Crystal; Symmetry; System; Method; Volume [Å³/atom]; lab value
MnGa4; Im-3m, no. 229; -; DFT-r2SCAN; 17.3; -
La2LuAlO6; R3; -; MACE-MPA-0 (machine-learned potential); 14.0; -
In2PAs; R3m, no. 160; -; GFN1-xTB (tight binding); 27.3; -
TaSi4C3Ge2; P3m1, no. 156; under 2 GPa; GFN1-xTB (tight binding); 14.3; -
NaAlTe2; I4/mcm, no. 140; -; MACE-MPA-0 (machine-learned potential); 29.6; -
TbNi2O4; Cmcm, no. 63; -; PBE+U; 10.7; -
TaNiAl2; I-4m2, no. 119; -; MACE-MPA-0 (machine-learned potential); 14.8; -
InGaSe2; P-3m1; -; PBE+D3(BJ); 26.9; -
Ge2SnS2Se; Imm2, no. 44; -; DFT-PBEsol; 21.6; -
La2Mn3AuSi4; P-4m2, no. 115; +1.5% isotropic strain within the (001) plane; PET-OMat-S (machine-learned potential); 18.1; -
SrNi3Tl3; Pmmn, no. 59; -; DFT-PBE; 20.9; -
Li2NbBiSe6; R-3, no. 148; -; PET-OMAD-S (machine-learned potential); 22.0; -
HgZn3Te4; P3m1, no. 156; -; PET-MAD-S 1.6 (machine-learned potential); 30.2; -
La2Pd3IrGe4; P4mm, no. 99; -; PET-MAD-S 1.6 (machine-learned potential); 19.3; -
Ga5Cl9; R-3c, no. 167; under 6 GPa; PET-OMat-S (machine-learned potential); 21.1; -
AuInO3; C2/c, no. 15; -1% isotropic strain within the (010) plane; DFT-PBE; 14.1; -
Hf2ZrTiO8; Cmmm, no. 65; -1.2% isotropic strain within the (010) plane; PET-OMat-S (machine-learned potential); 12.0; -
Mn2GaAl; Pmmm, no. 47; -; MACE-MPA-0 (machine-learned potential); 13.5; -
Nb4C3Ge; P6_3/mmc, no. 194; -; PET-OMat-S (machine-learned potential); 13.0; -
ScIn2AlO6; R3, no. 146; uniaxial strain ∥ [1-100]: +3%; DFT-PBEsol; 11.4; -
BAs; P6_3/mmc, no. 194; -; DFT (LDA); 17.5; BAs (F-43m): volume 13.63 Å³/atom (diffraction)
WSn2ReS8; P3m1, no. 156; -; PBE+D3(BJ); 19.6; -
InB3P2Sb2; R3m; -; SevenNet-0 (machine-learned potential); 18.2; -
SmLaSb2Te2; P4mm, no. 99; +0.75% isotropic strain within the (100) plane; DFT-PBEsol; 29.5; -